Simulation summary

rock-salt SnSe [Fm-3m], on the lattice of PbSe | DFT-HSE06 (remark: doubtful: the step to a band edge, which was taken from another method's bands, may not hold here) | calculated band gap 0.00 eV [experiment: unstrained SnSe (phase not stated): band gap 0.9 eV (indirect, bulk)]
ordered Sn0.25Ge0.75S0.5Se0.5 [Pm] | GW (G0W0@PBE) | calculated band gap 1.21 eV
CdAl2Se2Te2 [P1] | HSE06@PBE | calculated band gap 1.18 eV
CuPt-type PtAg | DFT-PBE | calculated band gap 0.00 eV
InAlO3 [R-3], using the GaAlO3 cell parameters | DFT-PBE | calculated band gap 3.47 eV
Sc2Ge2Te5 [P-3m1], -3.6% uniaxial strain along [0001], other dimensions held | vdW-DF-C09 | calculated band gap 0.55 eV
pyrite-type PdSe2 | HSE03 | calculated band gap 0.00 eV [experiment: PdSe2 (Pbca): band gap 0.4 eV (thermal gap)]
TaTiSi2 [Cmmm], using the HfTiSi2 cell parameters | RPBE | calculated band gap 0.00 eV
ZrSi3O8 [C2/m] | HSE06@PBE | calculated band gap 5.12 eV
ZrPtGe [F-43m] | HSEsol | calculated band gap 1.62 eV
BaNi2As2 [C2/m] | DFT-PBEsol | calculated band gap 0.00 eV [experiment: band gap 0 eV (a metal, no gap)]
B2 TiCo, under uniaxial strain of -2.25% in the [111] direction, other dimensions fixed | SCAN | calculated band gap 0.00 eV [experiment: unstrained TiCo (Pm-3m): band gap 0 eV (a metal, no gap)]